With GGA-PBEsol, we obtain for rhombohedral In$_2$CO (R$\bar{3}$m, rhombohedral) (-0.8% biaxial strain in the (0001) plane) a volume per atom of 14.5 Å3/atom.
With GGA-PBEsol, we obtain for monoclinic AgGaSe$_2$O$_8$ (C2/m, monoclinic) (+3.6% uniaxial strain along [001]) a volume per atom of 13.9 Å3/atom.
With rVV10, we obtain for monoclinic C$_2$H$_4$N$_2$S$_2$ (P2$_1$/c, monoclinic) (at 4 GPa) a volume per atom of 10.3 Å3/atom.
Calculations on rhombohedral zinc lead oxide ZnPbO$_3$ (R32, rhombohedral) (R32 order with 57% unlike pairs) with MACE-MPA-0 (machine-learned potential) yield a volume per atom of 12.9 Å3/atom.
Calculations on MgNi4Ga3 (R-3m) (at 8 GPa) with r²SCAN yield a volume per atom of 11.7 Å3/atom.
Calculations on B2 PdAl with GGA-PBEsol yield a volume per atom of 14.1 Å3/atom.
With LDA, we obtain for CaTiBr6 (R-3) a volume per atom of 27.1 Å3/atom.
Calculations on monoclinic C$_5$FeO$_5$ (C2/c, monoclinic) (-2.4% biaxial strain in the (100) plane) with HSE06+D3 yield a volume per atom of 15.4 Å3/atom. As measured, unstrained C5FeO5 (C2/c) has a volume of 16.01 Å³/atom (diffraction).
Calculations on tetragonal AuLi$_4$ intermetallic (I4/m, tetragonal) with LDA yield a volume per atom of 14.5 Å3/atom.
Calculations on cubic As$_4$GeS$_8$ (F$\bar{4}$3m, cubic) (at 3 GPa) with r²SCAN yield a volume per atom of 21.3 Å3/atom.
With BEEF-vdW, we obtain for trigonal molybdenum chromium aluminum carbide Mo$_3$CrAl$_2$C$_2$ (P3m1, trigonal) a volume per atom of 12.8 Å3/atom.
Calculations on tetragonal cadmium zinc oxide CdZn$_3$O$_4$ (P$\bar{4}$m2, tetragonal) (-0.75% biaxial strain in the (001) plane) with GGA-PBEsol yield a volume per atom of 12.8 Å3/atom.
Calculations on Cd2Hg2Te3S (P1) (-1% uniaxial strain along [001]) with r²SCAN yield a volume per atom of 32.7 Å3/atom.
With vdW-DF2, we obtain for tetragonal Sc$_2$Ru$_4$GaTl intermetallic (P4/mmm, tetragonal) a volume per atom of 17.5 Å3/atom.
Calculations on tetragonal Mg$_4$RuCu$_3$ intermetallic (P4/mmm, tetragonal) with HSE yield a volume per atom of 15.3 Å3/atom.
Calculations on Sr3V2O8 (R-3m) (+3% biaxial strain in the (0001) plane) with HSE yield a volume per atom of 14.8 Å3/atom. Measurements on unstrained Sr3V2O8 (R-3m) find a volume of 14.10 Å³/atom (diffraction).